First-principles data

Task: estimate the BEEF-vdW result for the (112̄0) face of Cd1 Hg1 Se1 Te1 in R3m (8.9 Å thick).
Answer: calculated smallest direct gap 0.895 eV

Q: What does DFT-HSE06 give for the (010) surface of CuCd2InSe4 in Cm (4.2 Å film)?
A: The calculated smallest direct gap is 2.273 eV.
Experimentally, bulk CuCd2InSe4 (alloy, F-43m) has a band gap of 1.05 eV.